DFT results

hexagonal O12Pb3Si3Y2 (P63/m) / HSE06 / computed E_gap 3.99 eV
hexagonal AsSr (P-62m) / Boltzmann equation in r2SCAN+rVV10 / relative coherence contribution to the lattice thermal conductivity at 300 K (BTE, r2SCAN) 4.71 % / max/min LTC anisotropy at 300 K (DFT-r2SCAN + BTE) 1.02 / smallest eigenvalue of the κL tensor at 300 K (r2SCAN-BTE) 4.42 W m⁻¹ K⁻¹ / r2SCAN BTE mode-averaged phonon linewidth normalized by frequency at 300 K 1.26 % / r2SCAN BTE lattice thermal conductivity at 300 K, averaged over x, y and z 4.45 W m⁻¹ K⁻¹ / average lattice thermal conductivity at 300 K for a grain size of 50 nm (r2SCAN+rVV10) 2.7 W m⁻¹ K⁻¹
trigonal As2CsKZn2 (P-3m1), wavelength: 630, thickness: 600, diameter: 10, bias: 0.5, gap: HSE06, bands: semilocal / a photodiode's simulation (drift-diffusion, with HSE06's gap and AMSET on r2SCAN's bands) / photodiode 3 dB bandwidth 35.26 GHz / quantum efficiency at a wavelength of 630 nm 100 % / product of 3 dB bandwidth and QE 35.17 GHz / saturation photocurrent density 3399.2 A/cm²
tetragonal Al5Ba4GaMoO16 (I-4m2), (101) slab / PBEsol (remark: may be polar) / surface energy σ 1.04 J/m²
rhombohedral Al3F12MgNO (R3m) / r2SCAN+rVV10 / ρ_calc 2.56 g/cm³ / formation energy with respect to competing phases 19 meV atom⁻¹ / E_coh 5.06 eV atom⁻¹
orthorhombic LaSTe2 (Cmcm) / r2SCAN+rVV10 / bulk modulus B0 48 GPa
tetragonal Al2SnTe (I-42d), temperature: 300 / r2SCAN / c-axis lattice thermal conductivity at 300 K from the Boltzmann transport equation with r2SCAN 16.76 W m⁻¹ K⁻¹ / r2SCAN gain in phonon thermal conductivity at 300 K with all elements monoisotopic 6.3 %
rhombohedral P4Si (R-3m) / r2SCAN / signed spin polarisation of the current (majority +, minority −) 0.00 % / minimum plasma energy ħω_p over all directions 8.74 eV / max. eigenvalue of the ωp tensor 9.07 eV / ρ × λ 7.9 10⁻¹⁶ Ω m² / ρ × λ (best axis) 7.5 10⁻¹⁶ Ω m² / ρλ along the worst axis 8.1 10⁻¹⁶ Ω m²
trigonal HfSc3Te4 (P-3m1) / r2SCAN / ρ_calc 6.84 g/cm³ / formation energy with respect to competing phases 142 meV atom⁻¹ / E_coh 4.57 eV atom⁻¹ / DOS at the Fermi level 0.77 per eV per atom
trigonal HgSe2Sn (P3m1) / HSE06 / computed E_gap 0.44 eV
trigonal AsIn4Se (P-3m1) / r2SCAN+rVV10 / elastic shear modulus 26 GPa / Young's modulus of elasticity 65 GPa
cubic GeO6Sr2Zr (Fm-3m) / PBE0 / E_f -2.90 eV atom⁻¹
CuRhO2 (P63/mmc), (10-10) surface / r2SCAN+U / surface energy σ 1.25 J/m²
LaTa3O9 (Pmmm) / HSE06 / computed E_gap 4.07 eV; vs measured: LaTa3O9 (perovskite): band gap = 3.87 eV
orthorhombic AcLa2O7Rh (Cmcm) / r2SCAN (remark: the magnetic order is undecided) / net spin moment 0.18 μB per atom
tetragonal HfOS (I4/m) / r2SCAN+rVV10 / bulk modulus B0 96 GPa
InWO4 (Pnma), element: O / HSE06, with a core hole and no reference / site-averaged oxygen 1s XPS binding energy by the HSE06 core-hole method 528.57 eV
orthorhombic BiIO2Pb (Cmcm) / HSE06 / computed E_gap 2.89 eV; vs measured: BiIO2Pb (tetragonal, I4/mmm): band gap = 1.92 eV (powder, UV-Vis diffuse reflectance)
tetragonal Ag6GeO8S (I41/amd) / r2SCAN / cell volume per atom 13.9 A^3/atom; vs measured: volume = 14.42 Å³/atom (diffraction)
monoclinic As10Be9CuLuMn4 (Cm) / r2SCAN / elastic shear modulus 48 GPa / Young's modulus of elasticity 121 GPa
kotulskite (PdTe) / linear response in r2SCAN / electron-phonon coupling constant λ 0.80; vs measured: electron–phonon coupling constant = 0.7 (polycrystal, by McMillan's formula, McMillan formula from Tc and a Debye temperature of 200 K)
theta-Al2O3 / HSE06 / computed direct band gap 6.91 eV / ρ_calc 3.62 g/cm³ / formation energy with respect to competing phases 21 meV atom⁻¹; vs measured: density = 3.56 g/cm³ (θ, monoclinic); Al2O3 (sapphire, R-3c): band gap = 9.0 eV
orthorhombic C3Cr4N (Fmm2), (101) slab, no spin / r2SCAN / surface energy σ 3.63 J/m²
monoclinic Hg2KMo2NbSe4Te2 (Cm), carriers: holes, per-atom: 0.1 / r2SCAN / r2SCAN-calculated critical temperature for superconductivity at a hole doping level of 0.1 per atom 8.9 K / r2SCAN superconducting transition temperature from anisotropic theory with 0.1 holes per atom 9.2 K / λ (r2SCAN, 0.1 holes/atom) 0.96 / Allen–Dynes log-average phonon frequency (0.1 holes/atom, r2SCAN) 11.7 meV